{"formula": "Ge₂PbC₂", "sg": "Ima2", "case": "fixed Ge₂SnC₂ cell", "xc": "DFT (r2SCAN)", "calculated energy gap [eV]": 0.00}
{"formula": "CN₂OS₂", "sg": "P2₁2₁2₁", "xc": "rev-vdW-DF2", "ΔHf [eV/atom]": 0.09}
{"formula": "Ba5Hf4O13", "sg": "I4/mmm", "case": "-1% uniaxial strain along [001]", "xc": "DFT (r2SCAN)", "⟨ε⊥⟩ [%]": 0.210}
{"formula": "Ca₂Pt₂Hg", "sg": "Immm", "xc": "PET-OMat-S (machine-learned potential)", "min. optical phonon freq. at Γ (imag. as negative) [1/cm]": 50.34}
{"formula": "Cd₃PtGa₃Ge₂", "sg": "P6̄2m", "case": "pressure: 3 GPa", "xc": "DFT (r2SCAN)", "remark": "doubtful", "near-Fermi-level density of states (DOS, window half-width ≈ 0.2 eV) [states/eV per atom]": 0.357}
{"formula": "Ca2CdZnSe4", "sg": "Pmm2", "xc": "MS2", "remark": "doubtful: it includes the strain energy of another functional's geometry", "ΔE relative to the I4̄2m configuration [meV per atom]": 6.600}
{"formula": "RhHf", "sg": "Pm3̄m", "measured": "RhHf (phase not stated): band gap 0 eV (a metal, no gap)", "xc": "DFT (r2SCAN)", "calculated energy gap [eV]": 0.00}
{"formula": "NaAcPb₂S₄", "sg": "Cmme", "xc": "hybrid DFT (HSE06)", "ΔHf [eV/atom]": -1.26}
{"formula": "orthorhombic antiperovskite Sr₃SiO", "measured": "band gap 0.84 eV (powder, diffuse reflectance)", "xc": "hybrid DFT (HSE06)", "calculated energy gap [eV]": 0.84}
{"formula": "ordered Cd₀.₇₅Hg₀.₂₅S", "sg": "Pmm2", "xc": "DFT (r2SCAN)", "ΔHf [eV/atom]": -0.64}
{"formula": "Ca₂Rh₃Pt", "sg": "R3̄m", "case": "pressure: 7.5 GPa", "xc": "r²SCAN-L", "near-Fermi-level density of states (DOS, window half-width ≈ 0.2 eV) [states/eV per atom]": 0.746}
{"formula": "MgAg2SiS2TeSe", "sg": "Cc", "xc": "PET-OMat-S (machine-learned potential)", "compression modulus [GPa]": 18}
{"formula": "MnFe2Al4", "sg": "R-3m", "xc": "RPA@PBEsol", "remark": "not the ground state; doubtful: it includes the strain energy of another functional's geometry", "ΔHf [eV/atom]": -0.23}
{"formula": "C₁₅H₇Cl₂N₄O₂", "sg": "P2₁/c", "case": "pressure: 0.5 GPa", "xc": "HSE06+D3(BJ)", "remark": "doubtful: the cell isn't fully relaxed", "calculated smallest valence-to-conduction band gap at the same k-point [eV]": 0.789, "harmonic mean of the directional hole effective masses [m_0]": 1.652}
{"formula": "Mg4GaPb", "sg": "Imma", "xc": "MACE-MPA-0 (machine-learned potential)", "V/N [Å^3/atom]": 25.0}
{"formula": "rutile-type PdF2", "sg": "P42/mnm", "case": "started as rutile", "measured": "a = 4.93, c = 3.37 Å (rutile), density 5.76 g/cm³ (tetragonal, 298 K)", "xc": "DFT (r2SCAN)", "unit-cell edge length a [angstrom]": 4.758, "ρ [g/cm^3]": 5.932, "mean nearest-neighbour (NN) spacing [angstrom]": 2.035, "min. NN distance for Pd [angstrom]": 2.035}